Calculated properties

HfZr (space group P-6m2) (at 3 GPa) was studied in MACE-MPA-0 (machine-learned potential), where its volume equals 22 Å³/atom.

Within PET-MAD-S 1.6+D3(BJ) (machine-learned potential), 1T-hafnium diselenide (+1.6% axial strain in the [11-20] direction) is found to have a volume of 25 Å³/atom.

Within PET-OMat-S (machine-learned potential), D022-TiGa3 (space group I4/mmm) is found to have a volume of 16 Å³/atom. In experiments on it, the volume is 15.75 Å³/atom (diffraction).

TiSi2N4 (space group I-42d) was studied in DFT (LDA), where its volume equals 10 Å³/atom.

Within DFT (PBEsol), forsterite (magnesium orthosilicate) (space group Pnma) is found to have a volume of 10 Å³/atom. As measured, it has a volume of 10.37 Å³/atom (295 K, diffraction).

B20 CoSi (space group P213) was studied in GFN1-xTB (tight binding), where its volume equals 11 Å³/atom.

Within DFT (PBE), hcp iron (+1.5% axial strain in the [11-20] direction) (remark: doubtful) is found to have a volume of 10 Å³/atom. When unstrained Fe (Im-3m) is measured, the volume is 11.78 Å³/atom (298 K, diffraction).

Within DFT (PBE), La2WMoN6 (space group Pmm2) (+2.4% axial strain in the [010] direction) is found to have a volume of 14 Å³/atom.